Calculated properties

Q: What does DFT (PBEsol) give for Nb5Pb [Cmmm]?
A: The V/N is 18.4 Å^3/atom.

Measurements on C6H16Cu2N2O12 (P-1) at ambient pressure find a volume of 9.22 Å³/atom (293 K, diffraction).
Q: What does HSE06+D3(BJ) give for C6H16Cu2N2O12 [P-1] (at 0.5 GPa)?
A: The V/N is 9.0 Å^3/atom.

Task: estimate the HSE12s result for Co5Al6 [Immm] (+0.8% uniaxial strain along [100]).
Answer: V/N 11.9 Å^3/atom

Q: What does r2SCAN meta-GGA give for Ag12CuIn3 [P4/mmm] (+2.4% uniaxial strain along [110])?
A: The V/N is 17.9 Å^3/atom.